Computed values

Task: estimate the r2SCAN result for AuGaSe2 in P-4m2.
Answer: atomic volume 24.6 A^3/atom

Task: estimate the PET-OMAD-S+D3(BJ) (machine-learned potential) result for Li2CdGeSe2Te2 in C2.
Answer: atomic volume 26.0 A^3/atom

Task: estimate the HISS result for Ni4AgPdSn8 in C2/m (-3% biaxial strain in the (001) plane).
Answer: atomic volume 18.4 A^3/atom

Task: estimate the PBEsol result for Ba2RuCoO6 in Fm-3m.
Answer: atomic volume 12.4 A^3/atom

Q: What does HSE06 give for Sc5CuSe6S2 in R3m (+1% equibiaxial strain in (0001))?
A: The atomic volume is 23.8 A^3/atom.

Q: What does PBEsol give for Cs2TlScCl6 in P4/mmm?
A: The atomic volume is 32.4 A^3/atom.

When unstrained Ti2Cu3 (I4/mmm) is measured, the volume is 13.77 Å³/atom (diffraction).
Q: What does SevenNet-l3i5 (machine-learned potential) give for Ti2Cu3 in I4/mmm (-0.5% equibiaxial strain in (001))?
A: The atomic volume is 13.9 A^3/atom.

Q: What does r2SCAN give for ReMoPAs3 in Cm?
A: The atomic volume is 16.2 A^3/atom.

Q: What does r2SCAN-L give for ScTaRu in Pmmm?
A: The atomic volume is 17.4 A^3/atom.

Task: estimate the r2SCAN result for calcium orthotellurate (Ca3TeO6) in R-3.
Answer: atomic volume 13.3 A^3/atom

Q: What does HSE06+D3 give for Sb2STe2 in P2/m (uniaxial strain ∥ [010]: -1%)?
A: The atomic volume is 29.7 A^3/atom.

Q: What does PBEsol give for Hf6SnBi2 in P-62m (ordering with P-62m symmetry, 50% of pairs unlike)?
A: The atomic volume is 22.3 A^3/atom.